Calculated properties

Experiment gives unstrained V2O5 (Pmmn) a volume of 12.80 Å³/atom (292 K, diffraction). alpha-vanadia (biaxial ε_∥ = -1.5%, (100) plane) was studied in PET-OMAD-S (machine-learned potential), where its volume equals 12.6 Å³/atom.
Within rev-vdW-DF2, cubic Ge1 Mo6 Si1 in Pm-3 is found to have a volume of 14.9 Å³/atom.
orthorhombic Mo4 Nb1 Ta1 in Cmmm was studied in vdW-DF2, where its volume equals 17.5 Å³/atom.
Within MS-PBEl, tetragonal Ge1 Hf2 N4 in I-42d is found to have a volume of 12.7 Å³/atom.
Within HSE06 hybrid DFT, hexagonal gold trifluoride (AuF3) in P6_322 is found to have a volume of 14.8 Å³/atom.
trigonal Li1 S2 Sc1 in P-3m1 was studied in SCAN, where its volume equals 18.1 Å³/atom.
Within MS2, cubic Ir1 Li1 Sn1 Zr1 in F-43m is found to have a volume of 16.6 Å³/atom.
Within r2SCAN meta-GGA, orthorhombic Ge6 La1 Pt2 Sr1 in Amm2 is found to have a volume of 20.4 Å³/atom.
Within vdW-DF-cx, cubic Mo1 Zn6 in Fm-3m is found to have a volume of 15.4 Å³/atom.
Within HSE06 hybrid DFT, cubic Ga1 Ir1 Mg1 Ti1 in F-43m (+1% uniaxial strain parallel to [111]) is found to have a volume of 14.9 Å³/atom.
Ti3Pd in Pm-3n was studied in EAM (force field), where its volume equals 17.6 Å³/atom.
Within DFT (PBEsol), hexagonal Ga1 H1 S1 in P-6m2 is found to have a volume of 11.8 Å³/atom.
Within HSE06 hybrid DFT, tetragonal In2 La1 Sc4 Te4 Y1 in I4mm is found to have a volume of 27.2 Å³/atom.
MgTlF3 in Pm-3m was studied in AFQMC, where its volume equals 13.7 Å³/atom.
Within EAM (force field), Zr2WMo3 in R-3m is found to have a volume of 18.2 Å³/atom.
monoclinic Mn1 S4 Sn1 in P2/m was studied in rVV10, where its volume equals 20.7 Å³/atom.